Simulation summary

PBEsol gives Co₂FeAl [Fm3̄m] a cell volume per atom of 11 Å³ per atom. As measured, NaCrSe2 (R-3m) at ambient pressure has a volume of 20.34 Å³/atom (4 K, diffraction). HSE06 gives NaCrSe₂ [P3̄m1] (at 3 GPa) a cell volume per atom of 20 Å³ per atom. As measured, USi2 (P6/mmm) has a volume of 20.08 Å³/atom (diffraction). PBEsol gives AlB2-type uranium disilicide a cell volume per atom of 17 Å³ per atom. MACE-MPA-0 (machine-learned potential) gives YScTi2V2Ir4 [C222] (-1.5% biaxial strain in the (001) plane) (remark: doubtful: it relaxed to a cell whose proportions differ from the given one's by over 8%) a cell volume per atom of 18 Å³ per atom. r²SCAN gives Ru12Al2Ga [I4/m] a cell volume per atom of 14 Å³ per atom. PET-OMat-S (machine-learned potential) predicts that Zr₂Ti₅C₃N₄ [R3m] has a cell volume per atom of 11 Å³ per atom. rev-vdW-DF2 gives MoSnSe₄ [Imm2] a cell volume per atom of 24 Å³ per atom. PET-OMat-S (machine-learned potential) gives Ta8Co2AlGa [P422] (-3% biaxial strain in the (001) plane) a cell volume per atom of 16 Å³ per atom. As measured, In (I4/mmm) has a volume of 26.02 Å³/atom (diffraction). LDA gives In [Im-3m] a cell volume per atom of 25 Å³ per atom. As measured, Cs2PoBr6 (Fm-3m) has a volume of 36.87 Å³/atom (diffraction). PBEsol gives Cs₂PoBr₆ [Fm3̄m] a cell volume per atom of 37 Å³ per atom. MACE-MPA-0 (machine-learned potential) predicts that MgCd₃S₃Se [Fmmm] has a cell volume per atom of 21 Å³ per atom. HSEsol predicts that zinc metagermanate [R32] has a cell volume per atom of 10 Å³ per atom.